formula & space group & case & functional & average volume per atom [Å³/atom] & expt. \\
\hline
zinc-blende CdS & F-43m & uniaxial [111] strain of -0.75% & GGA-PBEsol & 24.8 & unstrained CdS (F-43m): volume 24.81 Å³/atom (diffraction) \\
AsNb8P7 & Cmm2 & under biaxial strain of +0.8% in the (010) plane & r²SCAN & 16.3 & - \\
AlHfZr & Pm & - & PET-OMat-S (machine-learned potential) & 20.7 & - \\
Cu2GeS2Te2Zn & Fmm2 & - & SevenNet-0 (machine-learned potential) & 23.3 & - \\
Ba3OSi & Imma & external pressure of 1.5 GPa & BEEF-vdW & 30.2 & - \\
Cd5SSe4 & R3m & - & SevenNet-l3i5+D3(BJ) (machine-learned potential) & 28.0 & - \\
Ca4ClHN2 & R-3m & - & PET-MAD-S 1.6+D3(BJ) (machine-learned potential) & 17.1 & - \\
YRh2NiB & P4/mmm & -2% uniaxial strain along [100] & GGA-PBEsol & 13.5 & - \\
AsBr2Pb4Sb & P2/m & - & optB86b-vdW & 31.8 & - \\
FrBe2BO3F2 & R32 & - & HSE & 14.2 & - \\
N4Sc2SnZn & I-4 & - & GGA-PBEsol & 13.8 & - \\
Hg3Te5Zn2 & I-4m2 & - & r²SCAN+rVV10 & 32.0 & - \\